Crystal; Symmetry; Case; Method; Result; experiment
AgCoS₂; P6₃/mmc; -; r2SCAN+rVV10; "density 5.67 g/cm³; energy above competing phases -29 meV/atom; cohesive energy 3.99 eV/atom"; -
NaMgF3; Cmcm; -; r2SCAN+rVV10; bulk modulus 75 GPa; bulk modulus 54 GPa (powder, high-pressure XRD equation of state extrapolated to zero pressure)
FeBeB; Pnma; no spin; r2SCAN; "density 5.68 g/cm³; cohesive energy 5.07 eV/atom; states at Fermi level 0.626 per eV per atom"; -
Th3As4; I-43d; gap: HSE06, wavelength: 589, thickness: 500; r2SCAN with independent particles and HSE06's gap, at long wavelengths; "long-wave refractive index by independent particles 4.35; long-wave birefringence by independent particles 0.000"; -